Computed values

* tetragonal Be1 Na1 Sb1 (space group P4/nmm, No. 129), on the lattice of NaBeAs: DFT-PBEsol calculated lowest direct band-gap energy E_dir 0.811 eV
* trigonal ordered Al0.5In0.5CrO4 (space group P-3m1, No. 164): LDA+U calculated lowest direct band-gap energy E_dir 1.758 eV
* Cu2SnS2Te (space group Imm2): hybrid DFT (HSE06) calculated lowest direct band-gap energy E_dir 0.779 eV
* monoclinic Br8 Pd4 Se1 Te3 (space group Cm, No. 8), on the lattice of Pd4Te3SeI8: r2SCAN+D3(BJ) calculated lowest direct band-gap energy E_dir 1.091 eV
* monoclinic C4H10Cl2N10Zn (space group C2/c, No. 15), +2.4% biaxial strain in the (001) plane: HSE06+D3 calculated lowest direct band-gap energy E_dir 5.735 eV, strain energy 0.791 meV/atom, mean biaxial stress (tension positive) 0.517 GPa
* CaAg2SnTe4 (space group I-42m): evGW0@r2SCAN calculated lowest direct band-gap energy E_dir 1.559 eV
* orthorhombic Be1 Cd2 S2 Se1 (space group Imm2, No. 44): PBE0@PBE calculated lowest direct band-gap energy E_dir 3.219 eV
* HfH2S2 (space group C2/m): DSH calculated lowest direct band-gap energy E_dir 3.449 eV
* monoclinic Ag2 Cd1 S2 Se2 Si1 (space group C2, No. 5): r2SCAN+D3(BJ) calculated lowest direct band-gap energy E_dir 1.212 eV
* wurtzite ZnO (space group P63mc), +2.4% biaxial strain in the (10-10) plane: r2SCANh calculated lowest direct band-gap energy E_dir 1.972 eV; vs observed: unstrained ZnO (P63mc): band gap = 3.44 eV
* CdMg4Se3Te2 (space group Cm): DFT-PBEsol calculated lowest direct band-gap energy E_dir 1.590 eV
* trigonal Ba1 O2 Zn1 (space group P3_121, No. 152), -2.4% biaxial strain in the (10-10) plane, other dimensions held: hybrid DFT (HSE06) calculated lowest direct band-gap energy E_dir 4.182 eV, strain energy 13.67 meV/atom, mean biaxial stress (tension positive) -5.402 GPa
* orthorhombic ordered Mg0.4Cd0.4Zn0.2Se (space group Imm2, No. 44): r2SCAN0 calculated lowest direct band-gap energy E_dir 3.346 eV, median optical transition energy 7.583 eV
* monoclinic O4 Ru1 (space group C2/c, No. 15), +1% biaxial strain in the (001) plane: GW (G0W0@PBEsol) calculated lowest direct band-gap energy E_dir 4.889 eV
* tetragonal Hg1 Pb1 Se2 (space group I-42d, No. 122), on the lattice of CdHgSe2: vdW-DF3-opt2 calculated lowest direct band-gap energy E_dir 1.117 eV
* B20 RuGe, +1.5% uniaxial strain along [001], other dimensions held: r2SCAN0 (remark: doubtful) calculated lowest direct band-gap energy E_dir 1.459 eV; vs observed: unstrained RuGe (B20 cubic, P213): band gap = 0.15 eV (ceramic, electrical resistivity)